First-principles data

According to r²SCAN+U, GeV(BO3)2 (space group R-3) has a calculated E_g^dir of 2.28 eV. According to HSE, β-LaS3Yb has a calculated E_g^dir of 1.79 eV. Measurements on LaS3Yb (Pnma) find a band gap of 1.6 eV (diffuse reflectance). At the HSE level, AgCl3CsLi (space group #63) shows a calculated E_g^dir of 4.28 eV and a bandgap calculated with spin–orbit coupling (SOC) of 4.26 eV. According to HSE, KCaAsO4·8H2O (space group #38) has a calculated E_g^dir of 6.55 eV and a bandgap calculated with spin–orbit coupling (SOC) of 6.38 eV.